Within r2SCAN, LiRhF4 (space group Cmmm, #65) is found to have a volume of 11.1 Å³ per atom. Sc2Zn2AsSbO2 (space group P4mm, #99) was studied in r2SCAN, where its volume equals 16.6 Å³ per atom. Within r2SCAN, PtGeSe (space group Pca2_1, #29) is found to have a volume of 18.6 Å³ per atom. When PtGeSe (Pca21) is measured, the volume is 18.24 Å³/atom (diffraction). Nb2Pd3Pt3 (space group C222, #21) was studied in rev-vdW-DF2, where its volume equals 15.6 Å³ per atom. Within PBEsol, Ga2Al2N3P (space group Cmm2, #35) is found to have a volume of 13.0 Å³ per atom. Within rigid-ion Morse (force field), Al4GeO8 (space group C2/m, #12) (+2% [100] uniaxial strain) is found to have a volume of 9.7 Å³ per atom. chalcopyrite AgInSe2 (space group I-42d) was studied in r2SCAN+SOC, where its volume equals 28.1 Å³ per atom. Experiment gives it a volume of 27.00 Å³/atom (diffraction). Within PBEsol, w-BN (space group P6_3mc, #186) is found to have a volume of 5.9 Å³ per atom. As measured, BN (F-43m) has a volume of 5.91 Å³/atom (diffraction).